InZnZr2 (Pmmm)
functional: PET-OMAD-S (machine-learned potential)
bulk modulus: 100 GPa

Hf2Mo3Ta (P4mm)
functional: DFT (PBEsol)
atomic volume: 17.3 A^3/atom

AlB2-type hafnium diboride
functional: HSE06 hybrid DFT
lowest zone-center optical phonon frequency (negative if imaginary): 455.8 cm^-1

VP4 (vanadium tetraphosphide) (C2/c), (100) in-plane biaxial strain of -2.4%
functional: r2SCAN meta-GGA
a: 5.285 angstrom
cell parameter along the b axis: 10.70 angstrom
lattice constant c: 5.706 angstrom
volumetric mass density: 3.827 g/cm^3
mean NN distance: 2.228 angstrom
shortest P nearest-neighbour distance: 2.200 angstrom
experimental value: VP4 (C2/c): a = 5.259, b = 10.997, c = 5.879 Å (structure refinement, on the paper's own axes)

AlAsB3Sb3 (R3m)
functional: PET-OMAD-S (machine-learned potential)
heat of formation: 0.35 eV per atom

AuCa2 (I4/mmm)
functional: TM
atomic volume: 28.7 A^3/atom

LaFe2Ga2 (I4/mmm)
functional: PBEsol+DMFT
theoretical bandgap energy: 0.00 eV

NaAu3TiS4 (P-43m)
functional: PET-MAD-S 1.6 (machine-learned potential)
modulus of rigidity (Hill average): 18.53 GPa
VRH-averaged elastic modulus E: 49.93 GPa
elastic stiffness coefficient c11: 93.89 GPa
elastic stiffness coefficient c12: 34.99 GPa
elastic stiffness coefficient c44: 13.46 GPa
ν_VRH: 0.348